Calculated properties

* RbAgPO<sub>4</sub> in Pccm, orthorhombic: r²SCAN theoretical band gap 0.63 eV
* K2InH2(BH4) in P-1: r2SCANh theoretical band gap 1.89 eV
* Mn<sub>2</sub>FeF<sub>6</sub> in C2/m, monoclinic: r2SCAN+U theoretical band gap 2.62 eV
* AcOsO4 in Cmc21: r²SCAN theoretical band gap 1.04 eV
* TaSBr in R3m, rhombohedral: HSE06 theoretical band gap 1.20 eV
* ZrSeS in P3m1, trigonal: HSE06 theoretical band gap 1.32 eV; vs expt.: ZrSeS (alloy, P-3m1): band gap 1.32 eV (optical absorption)
* NaAgBi<sub>2</sub>S<sub>4</sub> in P2/m, monoclinic: HSE06 theoretical band gap 1.27 eV
* NaCuSe in P4/nmm, tetragonal: HSE06 theoretical band gap 1.24 eV
* GdPt2BeSi in I4mm: GGA-PBE theoretical band gap 0.00 eV
* LuSiF<sub>7</sub> in P2<sub>1</sub>, monoclinic: r²SCAN theoretical band gap 8.47 eV
* AsH<sub>3</sub> in P2<sub>1</sub>3, cubic: r2SCAN+D4 theoretical band gap 4.61 eV
* Bi<sub>2</sub>TeO<sub>6</sub> in P2<sub>1</sub>/c, monoclinic: DD-RSH-CAM with spin-orbit coupling theoretical band gap 3.69 eV
* NaNb<sub>6</sub>O<sub>15</sub>F in Amm2, orthorhombic: HSE06 theoretical band gap 3.09 eV
* cubic PbTiO<sub>3</sub> in Pm-3m, cubic: HSE06 theoretical band gap 2.73 eV
* CrH<sub>2</sub> in Pnma, orthorhombic: r²SCAN theoretical band gap 0.00 eV
* Na<sub>2</sub>CdSe<sub>2</sub> in P2/m, monoclinic: DD-r2SCANH with spin-orbit coupling theoretical band gap 2.55 eV
* CuMoTe2Cl in P-3m1: DD-r2SCANH with spin-orbit coupling theoretical band gap 1.20 eV
* ordered In<sub>0.25</sub>Al<sub>0.75</sub>As in I-42m, tetragonal: r²SCAN theoretical band gap 1.86 eV
* Ba(BF<sub>4</sub>)<sub>2</sub> in C2/m, monoclinic: HSE06 theoretical band gap 10.42 eV
* Sr2OTe in P4/nmm: HSE06 theoretical band gap 2.80 eV
* Cs<sub>2</sub>AgInBr<sub>6</sub> in I-42m, tetragonal: HSEsol theoretical band gap 3.71 eV; vs expt.: Cs2AgInBr6 (Fm-3m): optical gap 2.36 eV (powder, diffuse reflectance)
* Na3Mo4O12 in P4/mmm: r²SCAN theoretical band gap 0.00 eV
* pyrite-type MgSe<sub>2</sub>: HSEsol theoretical band gap 2.62 eV
* CeMgF<sub>6</sub> in Fm-3m, cubic: DD-r2SCANH with spin-orbit coupling theoretical band gap 9.58 eV
* CuAuI<sub>2</sub> in Cmme, orthorhombic: DD-r2SCANH with spin-orbit coupling theoretical band gap 2.21 eV
* Mg<sub>3</sub>Br<sub>4</sub>Cl<sub>2</sub> in Imma, orthorhombic: r2SCAN+rVV10 theoretical band gap 5.33 eV
* RbVS2 in C2/c: r2SCAN+rVV10 theoretical band gap 0.39 eV
* RbCoO<sub>2</sub> in P4/nmm, tetragonal: r2SCAN+rVV10 theoretical band gap 1.47 eV
* SiNBr in Pca2<sub>1</sub>, orthorhombic: HSE06 theoretical band gap 5.75 eV
* AsTeBr in P3m1: HSE06 theoretical band gap 1.44 eV
* CsAlTeSe in Immm: HSE06 theoretical band gap 2.78 eV
* NaRhS2 in R-3m: GGA-PBE theoretical band gap 0.81 eV